Calculated properties

LDA run on InS₆Sc₃ (space group R3), substitutional Sb impurity at the S site (site 2 of 2), 1 of 24 replaced finished: net spin magnetisation per cell = 1 μB, largest local magnetic moment (spin contribution) = 0.594 μB
MACE-MPA-0 (machine-learned potential) run on CoCuK₈P₄ (space group P2/m) finished: B_0 = 17 GPa
HSE06 run on Bi₂CuY₆ (space group P31m) finished: DOS within ~0.4 eV of E_F = 0.589 states/eV per atom, DOS spin polarization near E_F = 4.94 %, largest local magnetic moment (spin contribution) = 0.510 μB
SOGGA run on (100) NbRu₃ surface (space group I4/mmm), film thickness 5.8 Å finished: DOS within ~0.2 eV of E_F = 1.411 states/eV per atom
PET-OMat-S (machine-learned potential) run on Cu₂Ga₂HfNi₂Ti (space group P4̄m2), neutral Hf-on-Cu antisite, relative to the pure elements, supercell of 32 atoms finished: formation energy = 1.50 eV
SevenNet-0 (machine-learned potential) run on (101̄0) Ni₂U surface (space group P6₃/mmc), film thickness 8.4 Å finished: surface formation energy = 1.68 J m-2
HSE06 run on HKS (space group Pmc2₁) finished: calculated largest energy gap near the Fermi level = 4.115 eV, calculated E_gap (HOMO-LUMO) = 4.115 eV
EV93 run on Co₃Fe₅Pt₈ (space group Pm), substitutional Ru impurity at the Fe site (site 3 of 5), 1 of 10 replaced finished: DOS within ~0.4 eV of E_F = 0.809 states/eV per atom, DOS spin polarization near E_F = -40.48 %, net spin magnetisation per cell = 45.63 μB, largest local magnetic moment (spin contribution) = 3.135 μB
r2SCAN run on CaHf₂N₄Sc (space group Imma) finished: DOS within ~0.4 eV of E_F = 0.163 states/eV per atom
rev-vdW-DF2 run on Cl₂H₂MoO₃ (space group Pmn2₁), substitutional Ta impurity at the Mo site, 1 of 4 replaced finished: substitution energy E_sub = -0.56 eV
LDA run on MgS₄Zn₃ (space group P4̄3m), substitutional As impurity at the S site, 1 of 16 replaced finished: calculated largest energy gap near the Fermi level = 1.575 eV, calculated E_gap (HOMO-LUMO) = 0.031 eV; vs lab value: Zn0.75Mg0.25S (alloy, P63mc): band gap = 3.95 eV (film, 300 K, optical transmission)
HSE06 run on CaGa₄Pd₂Ru (space group R3̄m), neutral Ca vacancy defect, 32-site supercell finished: DOS within ~0.4 eV of E_F = 0.302 states/eV per atom
N12 run on Sc5Bi4Te (space group I4/m), (100) surface, 9.3 Å film finished: DOS within ~0.2 eV of E_F = 0.425 states/eV per atom
HSE06 run on Nb2MoGe2 (space group P4/mbm) finished: DOS within ~0.4 eV of E_F = 0.484 states/eV per atom
r2SCAN run on RbSnCl3 (space group P21/m), (100) surface, 10.9 Å film finished: EA = 2.53 eV
PBEsol run on C₄HfSi₂W (space group P3m1), substitutional Ga impurity at the Si site (site 1 of 2), 1 of 8 replaced finished: substitution energy E_sub = 1.53 eV